Calculated properties

Within LDA, SnPbGe$_{2}$Te$_{6}$ (P312, #149) ((0001) biaxial strain, ε = -1%) (remark: without LO-TO splitting) is found to have a highest phonon wavenumber at q = 0 (without LO–TO splitting) of 269 cm-1. Within HISS, platinum ditelluride (Pnnm, #58) (remark: without LO-TO splitting) is found to have a highest phonon wavenumber at q = 0 (without LO–TO splitting) of 166 cm-1. Within r²SCAN, Ag2ZnGeSe2Te2 (C2) (remark: without LO-TO splitting) is found to have a highest phonon wavenumber at q = 0 (without LO–TO splitting) of 252 cm-1. Within GGA-PBEsol, In2ZrF6 (C2/m) (+2% uniaxial strain along [100], other dimensions held) (remark: without LO-TO splitting) is found to have a highest phonon wavenumber at q = 0 (without LO–TO splitting) of 566 cm-1. Within r²SCAN, Li2ZrO3 (Cmmm) (remark: without LO-TO splitting) is found to have a highest phonon wavenumber at q = 0 (without LO–TO splitting) of 643 cm-1. Within PET-MAD-S 1.6 (machine-learned potential), ordered Cs$_{0.5}$K$_{0.5}$Br (R-3m, #166) (pressure: 1 GPa) (remark: without LO-TO splitting) is found to have a highest phonon wavenumber at q = 0 (without LO–TO splitting) of 134 cm-1. Within GGA-PBEsol, Nb$_{2}$Pd$_{3}$ (Immm, #71) (ε_[010] = -1.5%, uniaxial) (remark: without LO-TO splitting) is found to have a highest phonon wavenumber at q = 0 (without LO–TO splitting) of 216 cm-1. Li$_{2}$CdBr$_{4}$ (P-42m, #111) was studied in r2SCAN+D3(BJ)-ATM (remark: without LO-TO splitting), where its highest phonon wavenumber at q = 0 (without LO–TO splitting) equals 343 cm-1. Measurements on unstrained PbTiO3 (tetragonal perovskite, P4mm) find a highest zone-centre phonon of 626.8 cm⁻¹ (ceramic, 300 K, unpolarised Raman). Within PET-MAD-S 1.6 (machine-learned potential), lead titanate (Pm-3m, #221) (using the PbWO$_{3}$ cell parameters) (remark: without LO-TO splitting) is found to have a highest phonon wavenumber at q = 0 (without LO–TO splitting) of 438 cm-1. Within HSE, CdB$_{2}$ZrS$_{3}$O$_{3}$ (P1, #1) (remark: without LO-TO splitting) is found to have a highest phonon wavenumber at q = 0 (without LO–TO splitting) of 1298 cm-1. Experiment gives unstrained CsCuC2 (P42/mmc) a highest zone-centre phonon of 1945 cm⁻¹ (powder, Raman). Within r²SCAN, CsCuC$_{2}$ (P4$_{2}$/mmc, #131) (ε_[110] = +1.5%, uniaxial) (remark: without LO-TO splitting) is found to have a highest phonon wavenumber at q = 0 (without LO–TO splitting) of 1983 cm-1. Within GGA-PBEsol, Rh$_{3}$Pd$_{3}$Zn$_{3}$InGa$_{2}$ (Cmm2, #35) (pressure: 8 GPa) (remark: without LO-TO splitting) is found to have a highest phonon wavenumber at q = 0 (without LO–TO splitting) of 260 cm-1. TiPd$_{2}$ (I4/mmm, #139) (ε_[001] = -1%, uniaxial) was studied in MEAM (force field) (remark: without LO-TO splitting), where its highest phonon wavenumber at q = 0 (without LO–TO splitting) equals 278 cm-1. Ba$_{3}$La$_{3}$AlGa$_{2}$Si$_{3}$ (C2, #5) (using the Ca$_{3}$La$_{3}$AlGa$_{2}$Si$_{3}$ cell parameters) was studied in PET-OMat-S (machine-learned potential) (remark: without LO-TO splitting), where its highest phonon wavenumber at q = 0 (without LO–TO splitting) equals 362 cm-1. Au4AgSn3 (Pmm2) (+1% uniaxial strain along [001]) was studied in PET-OMat-S (machine-learned potential) (remark: without LO-TO splitting), where its highest phonon wavenumber at q = 0 (without LO–TO splitting) equals 166 cm-1. Within GGA-PBEsol, MnCo$_{4}$Cd$_{2}$In (Pmmm, #47) (using the MnCo$_{4}$Al$_{2}$In cell parameters) (remark: without LO-TO splitting) is found to have a highest phonon wavenumber at q = 0 (without LO–TO splitting) of 340 cm-1. InAlBP$_{3}$ (P3m1, #156) was studied in r²SCAN (remark: without LO-TO splitting), where its highest phonon wavenumber at q = 0 (without LO–TO splitting) equals 711 cm-1. Within rVV10, Sn$_{3}$S$_{5}$Se (Cm, #8) (remark: without LO-TO splitting) is found to have a highest phonon wavenumber at q = 0 (without LO–TO splitting) of 304 cm-1. Mg$_{3}$Zr$_{2}$ (R-3m, #166) was studied in r²SCAN (remark: without LO-TO splitting), where its highest phonon wavenumber at q = 0 (without LO–TO splitting) equals 253 cm-1. Within PET-OMAD-S (machine-learned potential), Sn2Ge3 (R3m) (remark: without LO-TO splitting) is found to have a highest phonon wavenumber at q = 0 (without LO–TO splitting) of 258 cm-1. Ga$_{2}$AlP$_{2}$Sb (P3m1, #156) (pressure: 3 GPa) was studied in r²SCAN (remark: without LO-TO splitting), where its highest phonon wavenumber at q = 0 (without LO–TO splitting) equals 443 cm-1. Sr$_{2}$NbO$_{4}$ (I4/mmm, #139) (ε_[110] = -1%, uniaxial) was studied in MACE-MPA-0 (machine-learned potential) (remark: without LO-TO splitting), where its highest phonon wavenumber at q = 0 (without LO–TO splitting) equals 568 cm-1. Within PET-MAD-S 1.6 (machine-learned potential), Sn5Ge2Si3 (R3m) (at 3 GPa) (remark: without LO-TO splitting) is found to have a highest phonon wavenumber at q = 0 (without LO–TO splitting) of 410 cm-1. HfTiMo$_{2}$N$_{4}$ (P2/m, #10) was studied in GGA-PBEsol (remark: without LO-TO splitting), where its highest phonon wavenumber at q = 0 (without LO–TO splitting) equals 641 cm-1. Within r²SCAN, Ga$_{4}$CO$_{4}$ (I-4, #82) (ε_[110] = +1.5%, uniaxial) (remark: without LO-TO splitting) is found to have a highest phonon wavenumber at q = 0 (without LO–TO splitting) of 768 cm-1. Within GGA-PBEsol, Ga$_{2}$Al$_{3}$P$_{3}$As$_{2}$ (Imm2, #44) (pressure: 3 GPa) (remark: without LO-TO splitting) is found to have a highest phonon wavenumber at q = 0 (without LO–TO splitting) of 448 cm-1. Cd$_{2}$HgZnS$_{4}$ (Amm2, #38) was studied in r²SCAN (remark: without LO-TO splitting), where its highest phonon wavenumber at q = 0 (without LO–TO splitting) equals 308 cm-1. KNa$_{2}$YCl$_{6}$ (R3, #146) was studied in GGA-PBEsol (remark: without LO-TO splitting), where its highest phonon wavenumber at q = 0 (without LO–TO splitting) equals 262 cm-1. Within r²SCAN, CaFe$_{2}$Si$_{2}$ (I4/mmm, #139) (ε = +2% along [100], all other strain components zero) (remark: without LO-TO splitting) is found to have a highest phonon wavenumber at q = 0 (without LO–TO splitting) of 358 cm-1. Within PET-MAD-S 1.6 (machine-learned potential), KRb3H4Po4 (Imm2) (remark: without LO-TO splitting) is found to have a highest phonon wavenumber at q = 0 (without LO–TO splitting) of 4314 cm-1. Within rVV10, HfSTe (P3m1, #156) (remark: without LO-TO splitting) is found to have a highest phonon wavenumber at q = 0 (without LO–TO splitting) of 284 cm-1. ZrTiPd (P4/nmm) (-1.6% biaxial strain in the (001) plane) was studied in GGA-PBEsol (remark: without LO-TO splitting), where its highest phonon wavenumber at q = 0 (without LO–TO splitting) equals 297 cm-1.